Compound, Symmetry, Case, lab value, Functional, Result
tetragonal Al3NbMo4, No. 123, -, -, GGA-PBEsol, DOS near E_F (about ±0.2 eV) 0.627 states/eV per atom
orthorhombic Y4IrS3, No. 65, -, -, optB88-vdW, DOS near E_F (about ±0.2 eV) 0.656 states/eV per atom
orthorhombic CaIrPb2, No. 63, (001) plane strained biaxially by -2%, -, HSEsol, DOS near E_F (about ±0.2 eV) 0.365 states/eV per atom; energy relative to the unstrained structure 5.034 meV atom⁻¹; ⟨σ_∥⟩ (tension positive) -1.860 GPa
trigonal Ni3CuAl2, No. 156, -, -, DFT-LDA, DOS near E_F (about ±0.2 eV) 0.669 states/eV per atom; isotropic shear modulus μ (Hill approximation) 64.52 GPa; VRH Young's modulus 172.7 GPa; elastic stiffness c11 265.2 GPa; elastic stiffness c12 128.4 GPa; elastic stiffness c13 116.6 GPa
CrBiO3, Pm-3m, on the lattice of TiBiO3, "unstrained CrBiO3 (monoclinic distorted perovskite, C2/c): ordered moment = 2.55 μB (powder, for Cr, neutron diffraction)", DFT-LDA, DOS near E_F (about ±0.2 eV) 0.268 states/eV per atom; spin polarization ratio near the Fermi energy 67.40 %; maximum spin magnetic moment on a single atom 2.503 μB
monoclinic Ti5In2, No. 12, "uniaxial [001] strain of -3%, laterally clamped", -, GGA-PBEsol, "DOS near E_F (about ±0.2 eV) 1.026 states/eV per atom; energy relative to the unstrained structure 11.29 meV atom⁻¹; σ (uniaxial, tension positive) -5.760 GPa"
hexagonal Mn4NiC2As, No. 187, (11-20) plane strained biaxially by -0.8%, -, HSE06 hybrid DFT, DOS near E_F (about ±0.2 eV) 0.324 states/eV per atom; spin polarization ratio near the Fermi energy -35.88 %; maximum spin magnetic moment on a single atom 2.807 μB
tetragonal Hf2VPb, No. 123, -, -, revTPSS, DOS near E_F (about ±0.2 eV) 0.796 states/eV per atom; ⟨v_F⟩ 3.208 10⁵ m/s
tetragonal Ag3In, No. 139, +0.8% [001] uniaxial strain, -, BLYP, "DOS near E_F (about ±0.2 eV) 0.313 states/eV per atom; ⟨v_F⟩ 11.77 10⁵ m/s; energy relative to the unstrained structure 0.127 meV atom⁻¹; σ (uniaxial, tension positive) 0.167 GPa"
monoclinic BaCaMn4As4, No. 6, (001) plane strained biaxially by +1%, -, r2SCAN meta-GGA, DOS near E_F (about ±0.2 eV) 0.473 states/eV per atom; maximum spin magnetic moment on a single atom 3.771 μB
cubic Ti3IrN, No. 221, -, -, r2SCAN+SOC, DOS near E_F (about ±0.2 eV) 0.610 states/eV per atom
cubic IrAu7, No. 225, -, -, OFR2, DOS near E_F (about ±0.2 eV) 0.551 states/eV per atom
hexagonal Pt5Ag, No. 189, -, -, DFT-LDA, DOS near E_F (about ±0.2 eV) 1.595 states/eV per atom
orthorhombic Co2Ir3Al4, No. 47, with the lattice vectors of Co2Cu3Al4, -, GGA-PBEsol, DOS near E_F (about ±0.2 eV) 0.606 states/eV per atom; spin polarization ratio near the Fermi energy -54.98 %; maximum spin magnetic moment on a single atom 1.507 μB
trigonal SrScAg2Ga2, No. 164, -, -, WC, DOS near E_F (about ±0.2 eV) 0.526 states/eV per atom
orthorhombic CoNi3Se2S2, No. 35, -, -, DFT-LDA, DOS near E_F (about ±0.2 eV) 0.735 states/eV per atom; spin polarization ratio near the Fermi energy 29.80 %; maximum spin magnetic moment on a single atom 1.041 μB